KGeAsCl2 [P-6m2] by PET-OMat-S (machine-learned potential) (remark: without LO-TO splitting) -> highest Γ-point phonon frequency 230 1/cm
2H-cuprous aluminate by DFT-PBEsol (remark: without LO-TO splitting) -> highest Γ-point phonon frequency 834 1/cm; vs experiment: CuAlO2 (delafossite, R-3m): highest zone-centre phonon = 767 cm⁻¹ (powder, Raman spectroscopy)
CrCo3 [R-3m] by PET-OMat-S (machine-learned potential) (remark: without LO-TO splitting) -> highest Γ-point phonon frequency 244 1/cm
antimony triiodide (SbI3), two-dimensional crystal, -0.8% in-plane biaxial strain by DFT-r2SCAN (remark: without LO-TO splitting) -> highest Γ-point phonon frequency 181 1/cm
wurtzite indium(III) antimonide, biaxial ε∥ = -0.5%, (11-20) plane by DFT-PBE (remark: without LO-TO splitting) -> highest Γ-point phonon frequency 167 1/cm; vs experiment: unstrained InSb (zincblende, F-43m): highest zone-centre phonon = 179.6 cm⁻¹ (300 K, polarized micro-Raman)
CuNbO3 [R-3] by SevenNet-0 (machine-learned potential) (remark: without LO-TO splitting) -> highest Γ-point phonon frequency 689 1/cm
Pb4GeSe3Te2 [Cm], lattice fixed to that of Pb4SnSe3Te2 by DFT-PBE (remark: without LO-TO splitting) -> highest Γ-point phonon frequency 171 1/cm
willemite-II silicon nitride, +1% axial strain in the [111] direction by PET-OMAD-S (machine-learned potential) (remark: without LO-TO splitting) -> highest Γ-point phonon frequency 905 1/cm; vs experiment: unstrained Si3N4 (beta, P63/m): highest zone-centre phonon = 1045 cm⁻¹ (ceramic, 300 K, micro-Raman)
germanium monoselenide (GeSe), two-dimensional crystal, +2.4% uniaxial strain along the shortest lattice vector by PET-OMAD-S (machine-learned potential) (remark: without LO-TO splitting) -> highest Γ-point phonon frequency 231 1/cm
Sr2LuNbO6 [Amm2] by MACE-MPA-0 (machine-learned potential) (remark: without LO-TO splitting) -> highest Γ-point phonon frequency 776 1/cm
SrHfS6, two-dimensional crystal by PET-MAD-S 1.6 (machine-learned potential) (remark: without LO-TO splitting) -> highest Γ-point phonon frequency 308 1/cm
ordered InP0.5Sb0.5 [P3m1] by PET-MAD-S 1.6 (machine-learned potential) (remark: without LO-TO splitting) -> highest Γ-point phonon frequency 293 1/cm
ordered Si0.375Ge0.625 [P-43m] by rSCAN (remark: without LO-TO splitting) -> highest Γ-point phonon frequency 411 1/cm
GeSi3 [R3m], +1.2% biaxial strain in the (0001) plane by MACE-MPA-0 (machine-learned potential) (remark: without LO-TO splitting) -> highest Γ-point phonon frequency 389 1/cm; vs experiment: Si0.75Ge0.25 (diamond-type random alloy, Fd-3m): highest zone-centre phonon = 502 cm⁻¹ (film, 300 K, Raman scattering)
Cd2SSe [P-4m2] by DFT-PBE (remark: without LO-TO splitting) -> highest Γ-point phonon frequency 236 1/cm
Cd3PbS4 [Pm-3m] by PET-OMAD-S (machine-learned potential) (remark: without LO-TO splitting) -> highest Γ-point phonon frequency 229 1/cm